According to HSE06, Cs2 Ga2 O3 S1 (R-3m) has a computed min. direct gap of 3.334 eV.
According to LAK, ordered In0.2Ga0.8P (I-4m2) has a volume per atom of 22 Å^3/atom.
At the PBE+D3 level, Al3 As2 P1 (P3m1) shows a formation energy from the elements of -0.6 eV/atom.
According to PBEsol, Br4 Fe1 K1 (P4/mmm) has a volume per atom of 34 Å^3/atom.
At the rev-vdW-DF2 level, Ga1 Ge2 Sb1 Te5 (R3m) shows a formation energy from the elements of -0.1 eV/atom.
At the PBE+D4 level, Se1 Zn1 (R3m) shows a harmonic average of the effective mass of holes over crystal directions of 0.244 m0. Experimentally, Se1 Zn1 (F-43m) has a hole mass of 0.6 m_e (density-of-states).
According to LDA, Ba1 Cu1 H3 (Pm-3m) has a volume per atom of 11 Å^3/atom.
According to PBE, cuprostibite (Cu2Sb) ((001) biaxial strain, ε = +0.75%) has a volume per atom of 17 Å^3/atom. Experimentally, unstrained Cu2Sb (P4/nmm) has a volume of 16.28 Å³/atom (diffraction).
At the LDA level, Li2O (Pn-3m) shows a density ρ of 1.462 g/cc, an average nearest-neighbour interatomic distance of 1.766 Å, a length of lattice vector a of 4.079 Å and a mean bond length between the Li site and its 2 nearest neighbours of 1.766 Å. As measured, Li2O (CaF2 type, Fm-3m) has a density of 2.013 g/cm³.
At the PBE+D3(BJ) level, Bi3TeSe2 (P-3m1) (+1.5% biaxial strain in the (0001) plane) shows a strain along the (0001) plane normal of -1.713 %.
According to PBEsol, Fe (Fm-3m) (remark: doubtful) has a volume per atom of 10 Å^3/atom. In experiments on Fe (Im-3m), the volume is 11.64 Å³/atom (10 K, diffraction).
According to PBE, InAlSb2 (R3m) (+6.75% shear strain between [1-100] and [0001]) has a strain energy of 9.479 meV/atom and a shear stress of 1.328 GPa.